Simulation summary

formula & space group & system & observed & functional & remark & result \\
\hline
monoclinic yttrium aluminum tantalum oxide Y$_3$Al$_3$Ta$_2$O$_{14}$ & #5 & - & - & LDA & - & theoretical lowest direct bandgap 3.526 eV \\
hexagonal iron zinc germanide Fe$_2$Zn$_3$Ge & #194 & - & - & PBEsol & - & volume per atom 13.3 Å³ per atom \\
Cs4Mg2Cd2Sb3As & Fmm2 & at 1 GPa & - & PBE0-1/3 & - & theoretical lowest direct bandgap 2.062 eV \\
tetragonal TiPdHg$_2$ intermetallic & #123 & - & - & PET-OMat-S (machine-learned potential) & not the ground state & Hill-averaged shear modulus G$_H$ 28.46 GPa; Hill-averaged Young's modulus 78.52 GPa; c$_{11}$ 129.1 GPa; c$_{12}$ 100.5 GPa; c$_{13}$ 97.49 GPa; c$_{33}$ 126.8 GPa \\
ZrRuMnAl & F-43m & +0.8% uniaxial strain along [001] & - & LDA & - & volume per atom 14.3 Å³ per atom \\
tetragonal Zn$_2$B$_2$SiO$_7$ & #113 & - & - & SCAN & doubtful & hole effective mass m$_h$* harmonically averaged over directions 8.548 m_0 \\
rhombohedral indium gallium aluminum antimonide In$_3$GaAl$_3$Sb$_7$ & #160 & - & - & PET-OMAD-S+D3(BJ) (machine-learned potential) & - & c$_{44}$ 20.84 GPa; ν$_{VRH}$ 0.296; estimated Vickers hardness (empirical correlation) 3.611 GPa; longitudinal sound speed in the polycrystalline material 3.953 km s⁻¹; transverse wave speed c$_T$ in a polycrystalline solid 2.126 km s⁻¹; Debye temperature Θ$_D$ from the average sound velocity 226.9 K \\
GeSn6C & R3m & - & - & MACE-MPA-0 (machine-learned potential) & - & Hill-averaged shear modulus G$_H$ 11.06 GPa; Hill-averaged Young's modulus 30.78 GPa; c$_{11}$ 57.14 GPa; c$_{12}$ 38.00 GPa; c$_{13}$ 40.12 GPa; c$_{33}$ 83.57 GPa \\
monoclinic Nb$_2$V$_2$Pt intermetallic & #6 & Pm order with 52% unlike pairs & - & r2SCAN & - & volume per atom 15.5 Å³ per atom \\
Ba2LaTaO6 & P21/c & +2.4% biaxial strain in the (010) plane, other dimensions held & - & PBEsol & - & average of the two in-plane principal stresses (tension taken as positive) 6.485 GPa \\
orthorhombic copper(II) tantalate & #65 & - & - & HSE06 & doubtful: it includes the strain energy of another functional's geometry & formation enthalpy -2.41 eV per atom \\
B2 lead(II) sulfide & - & at 3 GPa & PbS (Fm-3m) at ambient pressure: volume 25.91 Å³/atom (150 K, diffraction) & PBEsol & - & volume per atom 22.0 Å³ per atom \\
orthorhombic silver zinc chloride Ag$_2$ZnCl$_4$ & #39 & - & - & GFN1-xTB (tight binding) & - & volume per atom 26.8 Å³ per atom \\
tetragonal lithium hexafluorotantalate & #132 & - & - & r2SCAN & - & softest optical mode frequency at q = 0 (negative if unstable) -134.6 1/cm; one-third of the trace of the high-frequency dielectric tensor 2.270; direction-averaged n(0) 1.507; birefringence n$_∥$ − n$_⊥$ relative to the optic axis 0.000 \\
monoclinic Au$_2$Co$_2$TeO$_6$ & #12 & +1.5% biaxial strain in the (010) plane & - & PBEsol+DMFT & - & theoretical energy band gap 0.36 eV \\
Sr2Au10AlGa & P-4m2 & -1% uniaxial strain along [001] & - & r2SCAN & - & a 7.229 angstrom; unit cell dimension c 5.273 angstrom; density 13.51 g/cm3; average nearest-neighbor distance 2.798 angstrom; shortest center-to-vertex distance in the Au coordination polyhedron 2.637 angstrom; distance from gold to the furthest atom in its first coordination sphere 3.306 angstrom \\
Ni2GeO4 & Fd-3m & - & - & LDA & - & net magnetization 0.57 μB/atom \\
CoRh3As4S4 & R3 & - & - & PBEsol & - & formation enthalpy -0.66 eV per atom \\
cubic barium aluminum oxide BaAlO$_3$ & #221 & on the lattice of BaInO3 & - & PBEsol & - & K$_0$ 50 GPa \\
Hf2Ge & I4/mcm & +3% uniaxial strain along [110] & - & WC & doubtful & strain energy E$_s$ 10.69 meV/atom \\
monoclinic titanium tritelluride & #11 & - & - & optB88-vdW & doubtful: it includes the strain energy of another functional's geometry & formation enthalpy -0.46 eV per atom \\
orthorhombic TaCoNi intermetallic & #63 & - & - & HSE06 & - & formation enthalpy -0.01 eV per atom \\
MgAg5 & P-62m & - & - & EAM (force field) & - & volume per atom 17.9 Å³ per atom \\
monoclinic tin cadmium sulfide SnCd$_3$S$_4$ & #6 & - & - & LDA & - & hole effective mass m$_h$* harmonically averaged over directions 0.784 m_0 \\
trigonal BaMgAg$_2$As$_2$O$_8$ & #147 & - & - & MACE-MPA-0 (machine-learned potential) & - & K$_0$ 74 GPa \\
monoclinic C$_3$Cl$_3$BrN$_2$S$_3$ & #11 & - & - & rVV10 & - & formation enthalpy 0.10 eV per atom \\
trigonal titanium indium nitride Ti$_6$In$_2$N & #164 & - & - & TM & doubtful: it includes the strain energy of another functional's geometry & formation enthalpy -0.63 eV per atom \\
Sc5Pt4Ga & P4/mmm & - & - & PET-OMat-S (machine-learned potential) & - & K$_0$ 118 GPa \\
tetragonal cadmium germanium arsenide & #115 & - & - & rMGGAC & - & DOS within ~0.2 eV of E$_F$ 0.031 states/eV per atom \\
ZrSeTe & I212121 & -0.5% uniaxial strain along [010] & - & PBEsol & - & volume per atom 34.2 Å³ per atom \\
trigonal Zr$_2$TiS$_2$Se$_4$ & #156 & -2% biaxial strain in the (0001) plane & - & r2SCAN+D3(BJ)-ATM & - & volume per atom 22.9 Å³ per atom \\
tetragonal barium lanthanum telluride BaLa$_5$Te$_8$ & #82 & - & - & PBEsol & - & formation enthalpy -1.65 eV per atom \\